crystal  symmetry  theory  bulk modulus B [GPa]  lab value
TiFeSi  P-62m  r2SCAN+rVV10  163  -
La3 N1 Te1  P6_3/mmc  r2SCAN+rVV10  64  -
Ga5 O15 Sc3 Ti1 Zn1  C2/m  r2SCAN  162  -
Ba1 Co1 O2  Cmmm  r2SCAN+U  108  -
Na2 S12 Zn11  P-4m2  r2SCAN+rVV10  74  -
NbO(PO4) (niobium oxyphosphate)  P2_1/c  r2SCAN  58  -
CrOCl  Pmmn  r2SCAN+U+rVV10  50  bulk modulus 29 GPa (orthorhombic FeOCl-type layered ambient phase, single crystal, single-crystal x-ray diffraction in diamond anvil cell)
KZr2O3  P63/mmc  r2SCAN  131  -
Co1 Mn1 Ni1 Si1  F-43m  r2SCAN  193  -
CuZn10Ga3Al4V6N24  P1  r2SCAN  182  -
Ge1 Ni1 P1  P2_1/c  r2SCAN  132  -
Al4 N3 Zr6  Cmcm  LDA  162  -